Simulation summary

WC gives TaNbW2S4Se4 [P-6m2] ((0001) biaxial strain, ε = +1.6%) a N(E) within ~0.4 eV of EF of 0.402 states/eV per atom.
GGA-PBEsol gives Nb2Se5 [Pmm2] a N(E) within ~0.4 eV of EF of 0.482 states/eV per atom.
GGA-PBEsol predicts that GeCdZnO3 [P3m1] has a N(E) within ~0.4 eV of EF of 0.109 states/eV per atom.
WC gives Ni7AuIn4 [P2/m] a N(E) within ~0.4 eV of EF of 0.716 states/eV per atom.
GGA-PBE predicts that RuIr2VO8 [Cmm2] has a N(E) within ~0.4 eV of EF of 0.541 states/eV per atom, a spin polarization near EF of 16.18 % and a largest local magnetic moment (spin contribution) of 0.576 μB.
PBE+D3 predicts that Bi2Se [P-3m1] (+1.2% uniaxial strain parallel to [11-20]) (remark: doubtful) has a N(E) within ~0.4 eV of EF of 0.508 states/eV per atom and a strain energy of 0.793 meV/atom.
r²SCAN gives PdSe2 [Pa-3] a N(E) within ~0.4 eV of EF of 0.573 states/eV per atom.
LDA gives HfNb2TiO8 [Cmm2] (remark: doubtful) a N(E) within ~0.4 eV of EF of 0.536 states/eV per atom.
rev-vdW-DF2 predicts that WTaSe2Te2 [P3m1] has a N(E) within ~0.4 eV of EF of 0.424 states/eV per atom.
GGA-PBE predicts that Tl4VSnF12 [P-3m1] (remark: doubtful) has a N(E) within ~0.4 eV of EF of 0.211 states/eV per atom and a spin polarization near EF of 99.99 %.
r²SCAN predicts that In3NAsSb [P3m1] ((0001) biaxial strain, ε = +0.8%) has a N(E) within ~0.4 eV of EF of 0.122 states/eV per atom, a strain energy of 0.969 meV/atom and a mean in-plane stress σ∥ (positive = tensile) of 0.765 GPa.
GGA-PBEsol predicts that MoFeIr2B2 [Pmn21] (-1% biaxial strain in the (010) plane) has a N(E) within ~0.4 eV of EF of 0.589 states/eV per atom, a spin polarization near EF of -2.93 %, a largest local magnetic moment (spin contribution) of 2.122 μB, a strain energy of 2.642 meV/atom and a mean in-plane stress σ∥ (positive = tensile) of -3.592 GPa.
PBE+D3(BJ) predicts that TiMo2ReS8 [Pmm2] ((010) biaxial strain, ε = -1%) has a N(E) within ~0.4 eV of EF of 0.446 states/eV per atom, a strain energy of 2.581 meV/atom and a mean in-plane stress σ∥ (positive = tensile) of -2.265 GPa.
r²SCAN predicts that MnAuSb [P4/nmm] has a N(E) within ~0.4 eV of EF of 0.385 states/eV per atom and a largest local magnetic moment (spin contribution) of 3.528 μB. In the lab, MnAuSb (F-43m) shows an ordered moment of 4.2 μB (for Mn).
r²SCAN gives RuNb3O8 [Immm] (cell parameters taken from HfNb3O8) a N(E) within ~0.4 eV of EF of 0.286 states/eV per atom.
GGA-PBEsol gives NbV4C3 [P63/mmc] (at 5 GPa) a N(E) within ~0.4 eV of EF of 0.587 states/eV per atom.
LAK gives PbSi3C3Sn [P3m1] (cell parameters taken from GeSi3C3Sn) a N(E) within ~0.4 eV of EF of 0.197 states/eV per atom.
PBE+D3(BJ) predicts that Nb3MoS7Se [P3m1] (remark: doubtful) has a N(E) within ~0.4 eV of EF of 0.521 states/eV per atom.
rev-vdW-DF2 gives FeNiSSe [Pmm2] ((001) plane strained biaxially by +2%, remaining dimensions unchanged) a N(E) within ~0.4 eV of EF of 0.743 states/eV per atom, a largest local magnetic moment (spin contribution) of 2.058 μB, a strain energy of 5.075 meV/atom and a mean in-plane stress σ∥ (positive = tensile) of 2.418 GPa.
GGA-PBE gives VW4Si10 [I4/mmm] ((100) biaxial strain, ε = -1%) a N(E) within ~0.4 eV of EF of 0.209 states/eV per atom, a strain energy of 3.837 meV/atom and a mean in-plane stress σ∥ (positive = tensile) of -4.554 GPa.
LAK gives PdSeS [Pca2_1] (remark: doubtful) a N(E) within ~0.4 eV of EF of 0.131 states/eV per atom.
GGA-PBE predicts that Zr4S3Se3Te2 [Pm] has a N(E) within ~0.4 eV of EF of 0.214 states/eV per atom.
GFN1-xTB (tight binding) predicts that NbMo3S4Se4 [P3m1] (+4.5% biaxial strain in the (0001) plane, other dimensions held) (remark: doubtful: it relaxed to a cell whose proportions differ from the given one's by over 8%) has a N(E) within ~0.4 eV of EF of 0.327 states/eV per atom, a strain energy of 34.49 meV/atom and a mean in-plane stress σ∥ (positive = tensile) of 6.118 GPa.
GGA-PBE predicts that Ti6VC2N5 [R3m] ((0001) biaxial strain, ε = +0.5%) has a N(E) within ~0.4 eV of EF of 0.393 states/eV per atom.